Simulation summary

SevenNet-l3i5 (machine-learned potential) run on Cd₄Te₃Se (space group P4̄3m, No. 215) finished: θD from elastic constants = 154.4 K
SevenNet-0 (machine-learned potential) run on CsFeS₂ (space group Imm2, No. 44), V_Fe (q = 0) defect, 32-atom cell, from the pure elements finished: E_f = 2.75 eV
PET-MAD-S 1.6 (machine-learned potential) run on Rb₂AgInBr₅Cl (space group I4mm, No. 107) finished: highest zone-center phonon frequency of the computed cell = 239.6 cm⁻¹
GGA-PBE run on Lu (space group P63/mmc), (0001) surface, 13.4 Å film (remark: doubtful: the cell isn't fully relaxed) finished: calculated bandgap = 0.00 eV [observed: bulk Lu (P63/mmc): band gap 0 eV (a metal, no gap)]
PET-MAD-S 1.6 (machine-learned potential) run on ScVC₂ (112̄0) surface (space group R3̄m, No. 166), 9.2 Å film finished: γ_surf = 2.63 J/m^2
GGA-PBEsol run on Na₂Mn₂AsSb (space group P4mm, No. 99), Ge_Sb defect, 1 in 4 (remark: not the ground state) finished: density of states within about 0.4 eV of the Fermi energy = 0.626 states/eV per atom, spin polarization near the Fermi level = -15.41 %, total spin moment per cell = 16.28 μ_B, maximum site-projected spin moment = 2.225 μ_B
GGA-PBEsol run on Sc₃CuAu₂Si₃ (space group Amm2, No. 38) finished: mean Au–neighbor distance (12 nearest neighbors) = 2.861 Å
GGA-PBEsol run on LiAuCuIn (space group F-43m), (110) surface, 8.8 Å film finished: γ_surf = 0.90 J/m^2